DFT results

According to GW (G0W0@PBE), h-boron nitride [P63/mmc, No. 194] has a calculated band gap of 5.1 eV. As measured, BN (P63/mmc) has a band gap of 6.4 eV (hexagonal, approximate). At the revPBE+D3(BJ) level, CsRbGe2Cl6 [Pm, No. 6] (-1.6% [100] uniaxial strain) shows a calculated band gap of 3.7 eV. At the DFT (PBEsol) level, Li6NBr3 [I4/m] (-4.5% uniaxial strain along [100]) shows a calculated band gap of 2.2 eV. According to DFT (PBE), MnFeGe2 [P6/mmm] (+1% biaxial strain in the (0001) plane) has a calculated band gap of 0.0 eV. At the r2SCAN meta-GGA level, zinc tin nitride (ZnSnN2) [P3m1, No. 156] shows a calculated band gap of 0.0 eV. According to GLLB-SC, SnAl2GeO6 [R3, No. 146] has a calculated band gap of 2.5 eV. According to DFT (PBEsol), KLaTi2O6 [I-42m, No. 121] has a calculated band gap of 1.9 eV. According to HSE06@PBE, ordered Mg0.75Zn0.25S [Pm-3m, No. 221] has a calculated band gap of 1.0 eV. At the DFT-LDA level, Cs2TaNbO6 [Fm-3m] shows a calculated band gap of 1.5 eV. According to DFT (PBEsol), a 2D sheet of TaNbS2Te2 has a calculated band gap of 0.0 eV. At the HSE06 hybrid DFT level, ordered Mg0.5Zn0.5Te [P3m1, No. 156] (+1% (0001) biaxial strain) shows a calculated band gap of 2.0 eV. According to HSEsol, NaZnP [P4/nmm, No. 129] has a calculated band gap of 1.7 eV. At the HSE06 hybrid DFT level, titanium orthosilicate (TiSiO4) [P2, No. 3] (+1.5% [001] uniaxial strain) shows a calculated band gap of 5.8 eV. According to GW (G0W0@PBEsol), SnSi7 [P-43m] has a calculated band gap of 0.6 eV. According to AM05, Li2TaNbO6 [R3, No. 146] (+1.5% (0001) biaxial strain) has a calculated band gap of 4.1 eV. According to DFT (PBEsol), Lu2Sc2Si3 [P-6m2, No. 187] (at a pressure of 8 GPa) has a calculated band gap of 0.0 eV. According to DFT (PBEsol), PbCaSn2O6 [P4/mmm, No. 123] has a calculated band gap of 1.7 eV. According to GW (G0W0@PBE), cubic germanium monotelluride [Fm-3m, No. 225] has a calculated band gap of 0.3 eV. Experiment gives GeTe (R3m) an optical gap of 0.5 eV. According to HSE06 hybrid DFT, TlInP2 [R3m, No. 160] (+2% (11-20) biaxial strain) (remark: doubtful: the step to a band edge, which was taken from another method's bands, may not hold here) has a calculated band gap of 0.0 eV. At the DFT (PBEsol) level, ZrNbSi2 [Pmc21, No. 26] shows a calculated band gap of 0.0 eV. At the HSE03 level, HoNiSb [F-43m, No. 216] shows a calculated band gap of 0.0 eV. Measurements on HoNiSb (F-43m) find a band gap of 0.15 eV (thermal activation gap). According to optB86b-vdW, Sn4SSe4Te3 [Pm, No. 6] has a calculated band gap of 0.0 eV. According to DFT-LDA, In3GaSbP3 [R3m, No. 160] (-1.5% (0001) biaxial strain) (remark: doubtful: the gap is so narrow that the bands may be crossed or inverted) has a calculated band gap of 0.0 eV. According to r²SCAN+rVV10, PbVS3 [P63/mmc, No. 194] has a calculated band gap of 0.0 eV.